Simulation summary

When rhombohedral LiTl(CO3)2 in R-3 is calculated with r²SCAN, the calculated band-gap energy is 2.33 eV.

When V3Ir11 in Cmmm is calculated with GGA-PBE, the calculated band-gap energy is 0.00 eV.

We ran r²SCAN on tetragonal Na2PdC2 in P4/mmm and found that its calculated band-gap energy is 0.00 eV. As measured, Na2PdC2 (P-3m1) has a smallest direct gap of 2.09 eV (powder, diffuse reflectance).

When tetragonal YOI in P4/nmm is calculated with DD-r2SCANH with spin-orbit coupling, the calculated band-gap energy is 5.02 eV.

When orthorhombic BaCu3O4 in Cmmm is calculated with HSE, the calculated band-gap energy is 2.70 eV.

We ran r²SCAN on hexagonal CsPtAg in P6_3/mmc and found that its calculated band-gap energy is 0.21 eV.

When hexagonal K3Sb7 in P6_3mc is calculated with HSE, the calculated band-gap energy is 1.84 eV.

When Ti2OsIr5B in P4/nmm is calculated with GGA-PBE, the calculated band-gap energy is 0.00 eV.

When orthorhombic FeGeP2 in Pna2_1 is calculated with r²SCAN, the calculated band-gap energy is 0.18 eV.

We ran r²SCAN on hexagonal Mo2NiRuP2 in P-62m and found that its calculated band-gap energy is 0.00 eV.

When hexagonal Sc3PtAu2In3 in P-62m (no spin) is calculated with r²SCAN, the calculated band-gap energy is 0.00 eV.

When orthorhombic PbSnO2 in Pmma is calculated with DD-r2SCANH with spin-orbit coupling, the calculated band-gap energy is 1.18 eV.

We ran r²SCAN on tetragonal LiZrAs2 in P4/nmm and found that its calculated band-gap energy is 0.00 eV.

When hexagonal YI3 in P6_3/mmc is calculated with DD-r2SCANH with spin-orbit coupling, the calculated band-gap energy is 3.32 eV.

When Mn5FeO8 in R-3 is calculated with r²SCAN, the calculated band-gap energy is 0.78 eV.

We ran HSE on orthorhombic K2PH2 in Imm2 and found that its calculated band-gap energy is 1.87 eV.

We ran r2SCAN+rVV10 on tetragonal KInTe2 in I-4m2 and found that its calculated band-gap energy is 0.99 eV.

We ran r²SCAN on hexagonal MnNiSi and found that its calculated band-gap energy is 0.00 eV.

We ran HSEsol on tetragonal Tl2HgSnTe4 in I-42m and found that its calculated band-gap energy is 0.39 eV.

When rhombohedral LuCuO2 in R-3m is calculated with HSE, the calculated band-gap energy is 3.91 eV.

We ran HSE on HgSe in Pnma and found that its calculated band-gap energy is 1.87 eV. In the lab, HgSe (F-43m) shows a band gap of 0.0 eV (zero-gap material).

When monoclinic Mn7Zr2S11 in C2/m is calculated with HSE, the calculated band-gap energy is 1.48 eV.

We ran GGA-PBE on tetragonal U6Ni in I4/mcm and found that its calculated band-gap energy is 0.00 eV. In the lab, it shows a band gap of 0 eV (a metal, no gap).

When orthorhombic TaMnBe in Amm2 is calculated with r²SCAN, the calculated band-gap energy is 0.00 eV.

When Na2CaHfO4 in C2/m is calculated with HSE, the calculated band-gap energy is 5.53 eV.

When tetragonal Li15Y3Cu2 in P4/mmm is calculated with r²SCAN, the calculated band-gap energy is 0.00 eV.

When hexagonal Na2Se in P-62m is calculated with r2SCAN+rVV10, the calculated band-gap energy is 2.14 eV.

We ran r²SCAN on orthorhombic EuHfO3 in Imma and found that its calculated band-gap energy is 0.33 eV.

When cubic K2GeBr6 in Fm-3m is calculated with DD-r2SCANH with spin-orbit coupling, the calculated band-gap energy is 2.42 eV.

When orthorhombic KCaI3 in Cmcm is calculated with r2SCAN+rVV10, the calculated band-gap energy is 3.96 eV.

When cubic BiSI in F-43m is calculated with DD-r2SCANH with spin-orbit coupling, the calculated band-gap energy is 1.88 eV. In the lab, BiSI (Pnma) shows a band gap of 1.51 eV (powder, diffuse reflectance).

We ran HSE on orthorhombic CsAgS in Cmcm and found that its calculated band-gap energy is 2.95 eV.